DFT results

As measured, Cd0.5Zn0.5S0.5Se0.5 (wurtzite, P63mc) has a band gap of 2.45 eV (film, 300 K, optical transmission). ordered Cd0.5Zn0.5S0.5Se0.5 (space group P3m1) (external pressure of 4 GPa) was studied in GW (G0W0 from PBE), where its calculated band gap equals 1.57 eV. Ti2CN (space group R-3m) was studied in PW91, where its density of states within about 0.2 eV of the Fermi energy equals 0.339 states/eV per atom and its mean magnitude of the group velocity on the Fermi surface equals 5.866 10⁵ m/s. Within PET-OMat-S (machine-learned potential), TiPt2PdSi4 (space group Pm) (under biaxial strain of -3% in the (001) plane) is found to have a strain-induced change in total energy of 18.45 meV per atom and a mean biaxial stress (tension positive) of -6.646 GPa. Within r2SCAN meta-GGA, Zn3InAlO6 (space group R3m) (under biaxial strain of +0.5% in the (0001) plane) is found to have a cell volume per atom of 11.6 Å^3/atom. Measurements on GaP (F-43m) find a band gap of 2.26 eV (approximate). GaP (gallium(III) phosphide) was studied in PBE+D3(BJ), where its calculated band gap equals 1.65 eV. Mn2AuIn (space group P4/mmm) (under biaxial strain of +1% in the (110) plane) was studied in DFT (PBE), where its net magnetic moment μ equals 0.00 μ_B/atom. Y3AlO6 (space group R3) was studied in mBJ (remark: doubtful), where its harmonic mean of the directional hole effective masses equals 2.721 m_0. Within DFT (PBE), ordered Hf0.5Zr0.5O2 (space group Cmmm) (under biaxial strain of +1.5% in the (001) plane, other dimensions fixed) is found to have an average nearest-neighbor distance ⟨d_NN⟩ of 2.117 Å, a d_min(Hf–first shell) of 2.111 Å and a distance from hafnium to the furthest atom in its first coordination sphere of 2.130 Å. In the lab, unstrained C (diamond, Fd-3m) shows a density of 3.514 g/cm³ (293 K). diamond (carbon) (uniaxially strained by -1% along [110]) was studied in r2SCAN meta-GGA, where its mass density equals 3.567 g cm⁻³, its average nearest-neighbor distance ⟨d_NN⟩ equals 1.532 Å, its d_min(C–first shell) equals 1.532 Å, its distance from carbon to the furthest atom in its first coordination sphere equals 1.542 Å and its mean lateral strain ε_lat equals 0.060 %. Ag4HfSe2S2 (space group P-421m) was studied in DFT-LDA, where its effective mass of electrons equals 0.33 m_0. VOF (vanadium(III) oxyfluoride) (space group P21/c) was studied in DFT (PBE), where its calculated band gap equals 0.00 eV. As measured, Fe3Ge (Fm-3m) has a saturation moment per atom of 1.323 μB (saturation magnetisation). Within DFT (PBEsol), Fe3Ge (space group Fm-3m) is found to have a net magnetic moment μ of 1.37 μ_B/atom. In experiments on unstrained Si3N4 (P31c), the optical gap is 5.6 eV (powder, diffuse reflectance edge). alpha-trisilicon tetranitride (under biaxial strain of -1.5% in the (0001) plane) was studied in GLLB-SC, where its calculated E_g^dir equals 7.779 eV. When In0.5Ga1.5O3 (alloy) is measured, the band gap is 4.55 eV (PLD film). ordered In0.5Ga1.5O3 (space group Cm) (uniaxial ε_[001] = -3%, ε_⊥ = 0) was studied in revPBE+D3(BJ), where its calculated band gap equals 1.50 eV. CoSnS3 (space group R3c) (spin-polarized, FM) was studied in DFT (PBE) (remark: doubtful), where its density of states within about 0.2 eV of the Fermi energy equals 0.243 states/eV per atom and its spin polarisation of the electronic states near the Fermi level equals 40.59 %. Within SevenNet-0 (machine-learned potential), LaGdCu2O4 (space group C2/m) is found to have a cell volume per atom of 17.3 Å^3/atom.